vacancy-ordered double perovskite rubidium hexabromostannate(IV) (at 2 gigapascals) was studied in HSE06@PBE, where its theoretical minimum vertical band gap equals 1.911 eV. Within MEAM (force field), Co in Fm-3m (+0.75% uniaxial strain along [111]) is found to have a volume per atom of 11 A^3/atom. In experiments on unstrained Co (Fm-3m), the volume is 11.17 Å³/atom (diffraction).